DFT results

HSE06 gives As2K4Zn [R-3m, rhombohedral] a calculated band gap of 1.38 eV.
HSE06 predicts that AsCaRb [P4/nmm, tetragonal] has a calculated band gap of 2.03 eV.
In experiments on SnS (alpha-SnS, orthorhombic Pnma), the band gap is 1.05 eV. r²SCAN+rVV10 gives SnS [R-3m] a calculated band gap of 0.53 eV.
HSE06 gives AlB2GaO6 [C2, monoclinic] a calculated band gap of 7.02 eV.
Experimentally, B2Ir3La (P6/mmm) has a band gap of 0 eV (a metal, no gap). r2SCAN gives B2Ir3La [P6/mmm, hexagonal] a calculated band gap of 0.00 eV.
HSE06 predicts that Dy2O2IBr [P4mm] (remark: 4f levels left out) has a calculated band gap of 4.51 eV.
Measurements on CaSiN2 (Pbca) find an optical gap of 4.5 eV (at an unstated temperature, by diffuse reflectance). r2SCAN gives calcium silicon nitride (CaSiN2) [Pna21, orthorhombic] a calculated band gap of 3.91 eV.
r2SCAN gives As2Co2Li [I4/mmm, tetragonal] a calculated band gap of 0.00 eV.
HSE06 gives Tl2HgSb2Te5 [R3m] a calculated band gap of 0.57 eV.
PBE predicts that Ni2O11Ta4 [P1, triclinic] has a calculated band gap of 0.28 eV.
HSE06 predicts that F2KNa [Fd-3m, cubic] has a calculated band gap of 8.32 eV.
HSE06 predicts that calcium zirconium borate (CaZr(BO3)2) [P63/m, hexagonal] has a calculated band gap of 6.23 eV.
r²SCAN+rVV10 predicts that Gd3CNF2 [P-3m1] has a calculated band gap of 0.26 eV.
When TlGaS2 (C2/c) is measured, the band gap is 2.45 eV (direct). HSE06 gives thallium gallium sulfide (TlGaS2) [I4/mcm, tetragonal] a calculated band gap of 1.22 eV.
DD-r²SCANH gives BBeLiO3 [Cc, monoclinic] a calculated band gap of 11.96 eV.
HSE06 predicts that full-Heusler AuBa2Sb has a calculated band gap of 0.96 eV.
Experiment gives Na2ZnSnS4 (I-4) a band gap of 3.1 eV (tetragonal). HSEsol predicts that Na2ZnSnS4 [I-4] has a calculated band gap of 3.13 eV.
HSE06 predicts that LiLuTe2 [R-3m, rhombohedral] has a calculated band gap of 1.68 eV.
HSE06 predicts that BeO3Si [Ama2, orthorhombic] has a calculated band gap of 6.97 eV.
HSE06 gives O5Sr3Ti [P4/mmm, tetragonal] a calculated band gap of 3.54 eV.
r2SCAN gives CuCo2FeS4 [C2] a calculated band gap of 0.44 eV.
r²SCANh gives BaCuSc(CN2)3 [P63] a calculated band gap of 3.09 eV.
HSE06 predicts that Br5LiTeY2 [P1, triclinic] has a calculated band gap of 2.88 eV.
r²SCAN+D4 predicts that CH2PN [Cm, monoclinic] has a calculated band gap of 4.36 eV.
r²SCAN+rVV10 predicts that K3Mo6Te6F [P-6m2] has a calculated band gap of 0.00 eV.
HSE06 gives Rb2CaCdBr6 [Fm-3m] a calculated band gap of 4.27 eV.
r²SCAN+U predicts that Ga3MoO6 [R-3] has a calculated band gap of 2.70 eV.
HSE06 predicts that bromine chloride (BrCl) [Cmcm, orthorhombic] has a calculated band gap of 2.95 eV.
HSE06 gives CoFeO(PO4) [C2/c] a calculated band gap of 2.78 eV.
HSE06 with spin-orbit coupling gives MgCd2S3 [P-3m1] a calculated band gap of 1.91 eV.
HSE06 gives F6LiNaPb2 [P3, trigonal] a calculated band gap of 6.09 eV.
r2SCAN gives LiCON [Pca21] a calculated band gap of 6.73 eV.